First-principles data

Compound  Symmetry  measured  Theory  Volume [Å³/atom]
delafossite CuScO2  R-3m  volume = 12.75 Å³/atom (diffraction)  r2SCAN+U  12.8